Calculated properties

* ScMoV4 in F-43m: optB88-vdW (remark: without LO-TO splitting) highest zone-center phonon 320 cm⁻¹
* 4H-Ge in P6_3/mmc, -1.6% uniaxial deformation along [11-20]: SG4 (remark: without LO-TO splitting) highest zone-center phonon 290 cm⁻¹; vs expt.: unstrained Ge (Fd-3m): highest zone-centre phonon = 301 cm⁻¹ (Raman spectroscopy)
* 211 MAX phase Ta2AlC, -1% biaxial strain parallel to (11-20): r²SCAN (remark: without LO-TO splitting) highest zone-center phonon 684 cm⁻¹
* Zn7Rh in Fm-3m: PET-OMat-S (machine-learned potential) (remark: without LO-TO splitting) highest zone-center phonon 210 cm⁻¹
* AgSn5 in Cmmm: LDA (remark: without LO-TO splitting) highest zone-center phonon 108 cm⁻¹
* Heusler MnFe2Si, -0.75% uniaxial deformation along [001]: GGA-PBEsol (remark: without LO-TO splitting) highest zone-center phonon 352 cm⁻¹
* AuCuGa2O4 in P-6m2: HSE (remark: without LO-TO splitting) highest zone-center phonon 750 cm⁻¹
* HfTaNbCu in F-43m: GGA-PBEsol (remark: without LO-TO splitting) highest zone-center phonon 211 cm⁻¹
* Ti4Pd in I4/mmm: EAM (force field) (remark: doubtful: it relaxed to a cell whose proportions differ from the given one's by over 8%; without LO-TO splitting) highest zone-center phonon 263 cm⁻¹
* B2 PdAl in Pm-3m, applied [110]–[001] shear of +1.12%: HSE (remark: without LO-TO splitting) highest zone-center phonon 236 cm⁻¹
* TiTe2 in P6_3mc, (0001) plane strained biaxially by +4.5%, remaining dimensions unchanged: rVV10 (remark: without LO-TO splitting) highest zone-center phonon 228 cm⁻¹
* BaB2HfO6 in R-3: r²SCAN (remark: without LO-TO splitting) highest zone-center phonon 1264 cm⁻¹
* InBiSe4 in P2/c: r²SCAN (remark: without LO-TO splitting) highest zone-center phonon 261 cm⁻¹
* SrIrGe2 in R-3m: HSE (remark: without LO-TO splitting) highest zone-center phonon 202 cm⁻¹
* RbScGeCl6 in P312, (10-10) plane strained biaxially by -2.25%, remaining dimensions unchanged: GGA-PBEsol (remark: without LO-TO splitting) highest zone-center phonon 314 cm⁻¹
* RbCsY2Se4 in P-6m2: r²SCAN (remark: without LO-TO splitting) highest zone-center phonon 229 cm⁻¹
* 2H-AgAlO2: GGA-PBEsol (remark: without LO-TO splitting) highest zone-center phonon 782 cm⁻¹; vs expt.: AgAlO2 (3-layer polytype, R-3m): highest zone-centre phonon = 711 cm⁻¹ (powder, Raman)
* KHI2 in I4/mcm, -1.5% biaxial strain parallel to (001): PET-OMat-S (machine-learned potential) (remark: without LO-TO splitting) highest zone-center phonon 788 cm⁻¹
* KHCl2 in R-3m, lattice fixed to that of TlHCl2: GGA-PBEsol (remark: without LO-TO splitting) highest zone-center phonon 931 cm⁻¹
* ZrTaZn4 in F-43m: HSE (remark: without LO-TO splitting) highest zone-center phonon 300 cm⁻¹
* Cd4STe3 in Amm2: r²SCAN (remark: without LO-TO splitting) highest zone-center phonon 238 cm⁻¹
* SrAu2Al3 in P6/mmm: r²SCAN (remark: without LO-TO splitting) highest zone-center phonon 342 cm⁻¹
* Zr3Sn in P6_3/mmc: HSE (remark: without LO-TO splitting) highest zone-center phonon 210 cm⁻¹
* Ga2AlBP4 in P-42m: r²SCAN (remark: without LO-TO splitting) highest zone-center phonon 579 cm⁻¹
* TiAs2S6 in R3, +1.5% biaxial strain in the (0001) plane: BEEF-vdW (remark: without LO-TO splitting) highest zone-center phonon 369 cm⁻¹
* Hg2SnSiBi4 in I-4: SevenNet-0 (machine-learned potential) (remark: without LO-TO splitting) highest zone-center phonon 223 cm⁻¹
* Bi3SbSe2Te4 in R3m: SevenNet-l3i5+D3(BJ) (machine-learned potential) (remark: without LO-TO splitting) highest zone-center phonon 170 cm⁻¹
* SnFBr in C2/m, at a pressure of 8 GPa: rVV10 (remark: without LO-TO splitting) highest zone-center phonon 278 cm⁻¹
* Lu3Si2N3O4 in I-4m2: MACE-MPA-0 (machine-learned potential) (remark: without LO-TO splitting) highest zone-center phonon 976 cm⁻¹
* LaZnPO in R-3m: HSE03 (remark: without LO-TO splitting) highest zone-center phonon 426 cm⁻¹
* PdAg3N in Pm-3m: GGA-PBEsol (remark: without LO-TO splitting) highest zone-center phonon 579 cm⁻¹
* ε-InSe in P-6m2, +2.25% shear strain between [1-100] and [0001]: HSE06+D3 (remark: without LO-TO splitting) highest zone-center phonon 230 cm⁻¹; vs expt.: unstrained InSe (P-6m2): highest zone-centre phonon = 226 cm⁻¹ (Raman scattering)